Computed values

1. AlB2-type CrB2 [P6/mmm]: HSE12s density of electronic states g(E) within roughly 0.4 eV on either side of the Fermi level 0.175 states/eV per atom, spin polarization around the Fermi energy 7.95 %, maximum local spin moment 2.593 μB; vs measured: ordered moment = 0.5 μB (hexagonal C32 (AlB2-type), single crystal, for Cr, neutron scattering)